PBEsol run on TiMo3CN3 in P3m1, #156, (0001)-plane biaxial strain: +0.8% finished: density of electronic states g(E) within roughly 0.2 eV on either side of the Fermi level = 0.317 states/eV per atom, E(ε) − E(0) = 2.782 meV per atom, mean in-plane stress σ∥ (positive = tensile) = 5.701 GPa
PBE run on anatase TiO2 in I4_1/amd, #141, at p = 9 GPa finished: mean atomic volume = 11.1 Å³ per atom; vs lab value: TiO2 (I41/amd) at ambient pressure: volume = 11.37 Å³/atom (298 K, diffraction)
SevenNet-l3i5 (machine-learned potential) run on cubic SrTiO3 in Pm-3m, -3% uniaxial strain along [111] finished: E(ε) − E(0) = 8.892 meV per atom, tension-positive uniaxial stress = -7.803 GPa
GFN1-xTB (tight binding) run on Pb2SeTe in R-3m, #166, +2% equibiaxial strain in (0001), other strain components zero finished: minimum optical phonon frequency ω_min at the Γ point (imaginary modes negative) = -72.29 cm^-1
RPBE run on GeSi2N4 in Pm, -3% biaxial strain in the (100) plane, other dimensions held finished: mh* (harmonic average over directions) = 1.363 m0
PBEsol run on Li2VSe2 in Fmm2, #42, (001)-plane biaxial strain: -1% finished: mean atomic volume = 19.9 Å³ per atom
PBEsol run on NbNi3 in Pm-3m, #221, at p = 7.5 GPa finished: length of lattice vector a = 3.596 Å, density ρ = 9.604 g/cc, average nearest-neighbor distance ⟨dNN⟩ = 2.543 Å, average distance from the Ni site to its 12 nearest neighbors = 2.543 Å
PBE run on CoNi2P3 in Cmc2_1, #36 finished: total magnetic moment per atom = 0.00 μB per atom